DFT-LDA run on FePtNi6 (Pmm2), biaxially strained by +1.5% in the (001) plane, cell otherwise fixed finished: magnetization M = 0.9 μB per atom
GGA-PBEsol run on α-NaAlO2, uniaxially strained by +1% along [1-100] finished: effective mass of electrons = 0.39 mₑ
PBE+D3(BJ) run on MoSSe (P-6m2) (remark: doubtful) finished: mean clamped-ion dielectric constant = 13.82
GGA-PBEsol run on rutile GeO2, uniaxially strained by -3.6% along [001], zero transverse strain finished: calculated E_g (direct) = 2.212 eV [measured: unstrained GeO2 (rutile, P42/mnm): band gap = 4.6 eV (single crystal, spectroscopic ellipsometry)]
DFT-LDA run on GePb2 (I-4m2) finished: N(E) within ~0.2 eV of E_F = 0.178 states/eV per atom, polycrystalline shear modulus in the Voigt-Reuss-Hill approximation = 19.80 GPa, aggregate Young's modulus Y (VRH) = 51.36 GPa, elastic stiffness c11 = 71.56 GPa, elastic stiffness c12 = 22.22 GPa, elastic stiffness c13 = 33.13 GPa
DFT-LDA run on Ir2Au2Ga3Si3 (Pm) finished: formation energy from the elements = -0.3 eV atom⁻¹
r²SCAN run on Ti3Ag (Pm-3n) finished: formation energy from the elements = 0.0 eV atom⁻¹
GLLB-SC run on Mo2SeS3, 2D slab, both in-plane lattice constants changed by +0.8% finished: effective mass of electrons = 0.43 mₑ